Within SevenNet-l3i5+D3(BJ) (machine-learned potential), As2 Nb1 [C2/m] (-1% equibiaxial strain in (100)) is found to have an energy relative to the unstrained cell of 2.198 meV/atom and a mean in-plane stress, positive in tension of -2.021 GPa.
Within DFT (LDA), CoPtNiSi3 [Pmm2] (+1% biaxial strain in the (100) plane, other dimensions held) is found to have a calculated band gap of 0.00 eV.
Within DFT-r2SCAN, LaZn2In [Fm-3m] is found to have a formation energy of -0.39 eV per atom.
Within N12, Cu1 Sn2 V1 [P4/mmm] (remark: not the ground state; doubtful) is found to have a volume of 17.4 Å³ per atom.
Ba4 Bi2 S1 [I4/mmm] (under 3 GPa pressure) was studied in DFT-r2SCAN (remark: doubtful: two programs disagree under PBEsol), where its mean electron effective mass equals 0.39 electron masses.
Within DFT-PBEsol, Cr1 Hf1 N4 Zr2 [C2] is found to have a volume of 11.0 Å³ per atom.
Ca1 I4 K2 [C2/m] (in the unit cell of CaTl2I4) was studied in DFT-HSE06, where its calculated band gap equals 4.61 eV.
hexagonal SrNiO3 [P63/mmc] (-3% uniaxial strain along [1-100]) was studied in PBEsol+DMFT, where its largest lasting moment of a d shell in the paramagnet equals 0.016 μB and its largest instantaneous moment of a d shell equals 1.175 μB.
Within HSE06+D3(BJ), TiBi4 [Ibam] is found to have a calculated band gap of 0.00 eV.
Within HISS, B1 Ta1 W1 [P4/mbm] is found to have an elastic constant C33 of 558.3 GPa, an elastic constant C44 of 208.9 GPa, a Poisson's ratio (Hill average) of 0.225, a longitudinal speed of sound in a polycrystal of 6.085 km/s, a transverse speed of sound in a polycrystal of 3.626 km/s and an elastic Debye temperature of 511.1 K.
In experiments on TlInSe2 (I4/mcm), the volume is 27.90 Å³/atom (diffraction). tetragonal TlInSe2 was studied in PET-OMAD-S (machine-learned potential), where its volume equals 27.1 Å³ per atom.
Within PET-OMAD-S+D3(BJ) (machine-learned potential), Nb1 Rb3 Se3 Te1 [R3m] is found to have a volume of 33.0 Å³ per atom.
Within DFT (LDA), α-CO (uniaxial strain ∥ [001]: -1.2%) (remark: doubtful: the cells may differ in a second way, such as a distortion that only some of them made, so their differences needn't come from the stated change) is found to have a calculated band gap of 5.55 eV.
Ge2 Sn3 [Imm2] was studied in DFT-r2SCAN, where its density of states within about 0.2 eV of the Fermi level equals 0.057 states/eV per atom.
Hg4 Se2 Te5 Zn3 [R3m] ([1-100], [0001] shear strain component = +3%) was studied in DFT-r2SCAN, where its calculated band gap equals 0.00 eV.
Ba2 Bi1 Hf1 O6 [C2/m] was studied in SevenNet-l3i5 (machine-learned potential), where its bulk modulus equals 131 GPa.
As measured, As2 Ba1 O8 V1 (P21/c) at ambient pressure has a volume of 13.99 Å³/atom (diffraction). As2 Ba1 O8 V1 [C2/m] (under 15 GPa pressure) was studied in PET-OMat-S (machine-learned potential), where its volume equals 12.4 Å³ per atom.
Within PBEsol+D3(BJ), a two-dimensional crystal of In1 Se1 (uniaxial strain of +0.8% parallel to the shortest primitive vector) is found to have an electron affinity of 4.21 eV.
Within LDA+U, Ca2 Ni1 O6 Pt1 [P-3m1] is found to have a mean electron effective mass of 1.07 electron masses.
Al1 Cu1 Hf4 [P4/mmm] was studied in PET-OMat-S (machine-learned potential), where its elastic constant C44 equals 86.43 GPa, its Poisson's ratio (Hill average) equals 0.310, its longitudinal speed of sound in a polycrystal equals 3.881 km/s, its transverse speed of sound in a polycrystal equals 2.035 km/s and its elastic Debye temperature equals 251.8 K.
Mo1 Ni1 O6 Te1 [P2_12_12] was studied in TASK (remark: not the ground state), where its largest spin moment on one atom equals 1.714 μB.
Within DFT-HSE06, Ba2GaO4 [I4/mmm] is found to have a density of states within about 0.2 eV of the Fermi level of 0.713 states/eV per atom.
Within rVV10, C6H14N4O4Se2 [P-1] is found to have a shear modulus (Hill average) of 5.15 GPa, a Young's modulus (Hill average) of 13.63 GPa and a Poisson's ratio (Hill average) of 0.322.
A sheet of CrOCl (+1% uniaxial strain in its plane, at right angles to a shortest lattice vector) was studied in DFT-PBEsol, where its largest spin moment on one atom equals 2.405 μB, its energy relative to the unstrained cell equals 1.095 meV/atom and its uniaxial stress, positive in tension equals 1.797 N/m.